Compound; Symmetry; System; experiment; Functional; Calculated energy gap [eV]
Zn₃Cd₂S₄Se; No. 160; (112̄0) surface, t_film = 8.0 Å; -; DFT (LDA); 2.06
Cs2SnI6; Fm-3m; -; -; DFT (r2SCAN); 0.51
Al₂In₂PAs₃; No. 25; -; -; DFT (r2SCAN); 1.39
ordered In₀.₅Al₀.₅N; No. 160; -; In0.5Al0.5N (alloy, wurtzite, P63mc): optical gap 2.56 eV (film, sputtered on sapphire, degenerate n-type 10^20-10^21 cm-3, Burstein-Moss shifted); DFT (r2SCAN); 1.25
ZrHfS₂Se₂; No. 10; 2D form, 1L; -; PBE0@PBE; 2.11
NiCo₂Fe₃; No. 65; (1 0 0) surface, t_film = 7.6 Å; -; DFT-PBEsol; 0.00
MgNa₂Cl₄; No. 55; -; -; HSE06@PBE; 6.40
Al₂InCaAs; No. 156; (112̄0) surface, t_film = 6.6 Å; -; DFT-PBE; 0.00
monoclinic AlGaO₃; No. 12; (1 0 0) surface, t_film = 5.8 Å; AlGaO3 (alloy, R-3c): band gap 6.45 eV (film, XPS energy-loss onset); DFT-PBE; 3.12
WNb; Cmmm; (100) surface, 6.4 Å film; -; DFT (LDA); 0.00
rosiaite (PbSb₂O₆); -; -; optical gap 3.54 eV (taking the edge as indirect, at an unstated temperature, by diffuse reflectance, on a powder); hybrid DFT (HSE06); 3.11
NbGe₂; No. 139; (0 0 1) surface, t_film = 8.5 Å; bulk NbGe2 (P6222): band gap 0 eV (a metal, no gap); DFT (r2SCAN); 0.00
BiCdS₂Cl; No. 62; (0 0 1) surface, t_film = 18.8 Å; -; DFT-PBEsol; 0.95
MgPbSeTe; No. 160; (112̄0) surface, t_film = 8.5 Å; -; hybrid DFT (HSE06); 2.20
ordered Cs₀.₅Rb₀.₅I; -; film with its surfaces parallel to the (112̄0) planes, approximately 11 Å thick, {110} in cubic notation, with thallium replacing the outermost rubidium; -; hybrid DFT (HSE06); 4.34
K2PtH4; I4/mmm; (100) surface, 11.3 Å film; -; HSE06@PBE; 3.74